Simulation summary

We ran GGA-PBEsol on VTa$_3$O$_{10}$ (space group Pm) (under biaxial strain of -1.5% in the (001) plane) and found that its m$_e$* is 2.35 mₑ.

We ran DFT-LDA on PtVS$_2$Se$_2$ (space group C2/m) and found that its volume is 18.5 Å³ per atom.

When silver copper selenide (space group Cmcm) is calculated with GGA-PBEsol, the longest Cu bond length in the first coordination shell is 2.389 Å.

When YHg (space group Pm-3m) is calculated with GGA-PBEsol, the volume is 24.6 Å³ per atom. Measurements on it find a volume of 24.96 Å³/atom (diffraction).

We ran HSE06 hybrid DFT on rutile germanium oxide and found that its computed band gap is 3.06 eV. Experimentally, GeO2 (P42/mnm) has a band gap of 4.68 eV (rutile, 10 K, optical absorption).

We ran r2SCAN meta-GGA on SnPbAu$_4$P$_4$ (space group Amm2) (under biaxial strain of -1.5% in the (001) plane) and found that its volume is 20.5 Å³ per atom.

When W$_3$V (space group Cmmm) (under biaxial strain of +2.4% in the (010) plane) is calculated with r2SCAN meta-GGA (remark: without LO-TO splitting), the maximum zone-center phonon frequency (no LO-TO splitting) is 250 cm^-1.

We ran r2SCAN meta-GGA on hexagonal cadmium(II) selenide and found that its m.p. is 1446 K. Experimentally, CdSe (P63mc) has a melting point of 1264 °C (hexagonal).